Al$_4$Mg$_3$ (C2/m, no. 12), +2% isotropic strain within the (001) plane by PBE (remark: doubtful: it includes the strain energy of another functional's geometry) → energy relative to the unstrained cell -3.310 meV/atom
β-gallium mononitride, uniaxially strained by +1% along [111] by Stillinger-Weber (force field) (remark: without LO-TO splitting) → highest zone-center phonon 863 cm⁻¹; vs measured: unstrained GaN (F-43m): highest zone-centre phonon 552 cm⁻¹
Al$_2$FeMn (P4/mmm, no. 123), uniaxially strained by -1.5% along [100] by optB86b-vdW → density of states within about 0.2 eV of the Fermi level 0.804 states/eV per atom, mean Fermi velocity 2.662 10⁵ m/s, spin polarisation near the Fermi level -54.56 %, largest spin moment on one atom 2.111 μB
W3MoO12 (P4/mmm) by PET-MAD-S 1.6 (machine-learned potential) → volume 14 Å³ per atom
InMo$_4$Se$_8$ (F-43m, no. 216) by PBEsol → volume 21 Å³ per atom
gray antimony (Sb), P = 1.5 GPa by PET-OMat-S (machine-learned potential) (remark: without LO-TO splitting) → highest zone-center phonon 158 cm⁻¹; vs measured: Sb (rhombohedral beta-antimony, R-3m) at ambient pressure: highest zone-centre phonon 150.1 cm⁻¹ (Raman microscopy)
rock-salt lead monotelluride (Fm-3m, no. 225), P = 3 GPa by PBE0@PBE → computed band gap 1.3 eV; vs measured: PbTe (Fm-3m) at ambient pressure: band gap 0.29 eV (powder, diffuse reflectance)
TaS$_2$ (tantalum disulphide), nanosheet by PBEsol → formation energy -1.1 eV per atom
MoO$_6$W (Pmm2, no. 25), P = 5 GPa by LDA (remark: doubtful: the gap is so narrow that the bands may be crossed or inverted) → computed smallest direct gap 0.399 eV
ZnSe (Fm-3m) by PBEsol → formation energy -0.4 eV per atom; vs measured: ZnSe (F-43m): formation enthalpy -0.824 eV/atom (298 K)
SSeZn$_2$ (P-4m2, no. 115) by AM05 → hole mass (harmonic mean over directions) 0.323 m_e, shear modulus (Hill average) 28.06 GPa, Young's modulus (Hill average) 75.20 GPa, elastic constant C33 103.8 GPa, elastic constant C44 38.90 GPa
AgPb4O4Cl, sheet, +1% biaxial strain in its plane by HSE06 → ionization energy 6.4 eV
cubic BaTiO3 (Pm-3m), -2.4% uniaxial strain along [110] by r2SCAN (remark: doubtful: the result may have an error that comes from the set-up or the analysis) → electron effective mass 0.63 electron masses; vs measured: BaTiO3 (P4mm): electron mass 6.5 m_e (n-type)
Fe$_6$Ge$_3$LuSi$_3$ (P-6m2, no. 187), uniaxially strained by +1.6% along [0001] by MS2 → density of states within about 0.4 eV of the Fermi level 0.500 states/eV per atom, spin polarisation near the Fermi level -27.04 %, largest spin moment on one atom 1.470 μB
YScAl2N4 (P2/m), -1% biaxial strain in the (001) plane by HSEsol → computed smallest direct gap 1.601 eV
rutile tin(IV) oxide, -2% isotropic strain within the (001) plane by rigid-ion Morse (force field) → volume 12 Å³ per atom; vs measured: unstrained SnO2 (P42/mnm): volume 11.92 Å³/atom (diffraction)